LiCu2TaSe3S (Cm) | WC | volume: 24.2 Å³/atom
Ga5P2As2Sb (C2) | r²SCAN | volume: 22.8 Å³/atom
Ti4MoNi (P4/mmm) | r2SCAN+rVV10 | volume: 15.2 Å³/atom
AuCu2SiS4 (I-42m) | r²SCAN | volume: 18.5 Å³/atom
Cd2SnPbP3Sb (P1) | PET-MAD-S 1.6 (machine-learned potential) | volume: 28.3 Å³/atom
Co3Al (I4/mmm) | PET-OMat-S (machine-learned potential) | volume: 11.4 Å³/atom
zircon-type TbVO4 | PET-OMat-S (machine-learned potential) | volume: 13.9 Å³/atom; vs experiment: volume = 13.58 Å³/atom (diffraction)
Ta3NbCo8 (Imm2) | MACE-MPA-0 (machine-learned potential) | volume: 12.8 Å³/atom